[HSE06 hybrid DFT] PbBi2ZrO6 (R3), on the lattice of CaBi2ZrO6: computed lowest direct bandgap = 3.477 eV
[DSH] NaTiSe4 (P2_1/c), +3% biaxial strain in the (010) plane: computed lowest direct bandgap = 2.165 eV
[DFT (PBEsol)] LiAlTi2O6 (Pmm2): computed lowest direct bandgap = 3.197 eV
[r2SCAN+D3(BJ)-ATM] C6Cl6 (P21/c), -0.5% biaxial strain in the (100) plane: computed lowest direct bandgap = 3.632 eV
[DD-r2SCANH] C6H7N3OS (P2_1/c), at 4 GPa: computed lowest direct bandgap = 4.115 eV
[B3PW91] trirutile-type MgBi2O6, -1.5% uniaxial strain along [110]: computed lowest direct bandgap = 1.343 eV [measured: unstrained MgBi2O6 (trirutile, P42/mnm): band gap 1.66 eV (powder, UV-Vis diffuse reflectance)]
[TASK] Cs2CaCd2Te4 (C2/m): computed lowest direct bandgap = 2.639 eV
[TASK] MgCd3S2Se2 (Fmm2): computed lowest direct bandgap = 2.810 eV
[HSE06 hybrid DFT] Al6C3N2 (R-3m), +1% uniaxial strain along [1-100], other dimensions held: computed lowest direct bandgap = 1.231 eV
[HSE06 hybrid DFT] SbInO3 (Pnma): computed lowest direct bandgap = 3.042 eV
[HSE06 hybrid DFT] Ga3Al5PAs7 (Pm): computed lowest direct bandgap = 1.956 eV, median photon energy of the optical transitions = 5.200 eV
[r2SCANh] C10H22Cl4Se2Sn (C2/c), at 1 GPa: computed lowest direct bandgap = 3.967 eV
[r2SCAN meta-GGA] ordered Si1.5Ge0.5C3 (Cm), -2.4% uniaxial strain along [100]: computed lowest direct bandgap = 1.491 eV
[evGW@r2SCAN] NiMoF6 (R-3), +1.2% uniaxial strain along [0001]: computed lowest direct bandgap = 4.523 eV
[HSEsol] SeOCl2 (P2_1/m), at 1 GPa: computed lowest direct bandgap = 4.220 eV, median photon energy of the optical transitions = 7.288 eV
[HSE06 hybrid DFT] Cd4SnSiO8 (P3m1): computed lowest direct bandgap = 2.332 eV
[r2SCAN meta-GGA] ordered Mg0.25Cd0.25Zn0.5S (I-42m), +2.25% biaxial strain in the (001) plane, other dimensions held: computed lowest direct bandgap = 2.440 eV
[r2SCAN meta-GGA] Sn4PbZnSe6 (C2/m): computed lowest direct bandgap = 0.688 eV
[HSE06 hybrid DFT] HfHgS2 (R-3m): computed lowest direct bandgap = 0.811 eV
[r2SCAN0] CF5NS2 (P-1), +2% biaxial strain in the (100) plane: computed lowest direct bandgap = 5.783 eV
[HSE06 hybrid DFT] BaScAuTe3 (Cmcm), -2.4% biaxial strain in the (001) plane: computed lowest direct bandgap = 1.109 eV, strain energy = 11.00 meV atom⁻¹, average in-plane stress (tensile positive) = -2.539 GPa
[DFT (PBEsol)] Sr2S3 (P-1): computed lowest direct bandgap = 1.529 eV
[DFT (PBEsol)] CaZn2O3 (Immm): computed lowest direct bandgap = 1.865 eV
[HSE06 hybrid DFT] Ba3As2S8 (P-3m1), +1.5% biaxial strain in the (0001) plane, other dimensions held: computed lowest direct bandgap = 2.401 eV, harmonic average of the effective mass of holes over crystal directions = 0.843 m_0, median photon energy of the optical transitions = 7.340 eV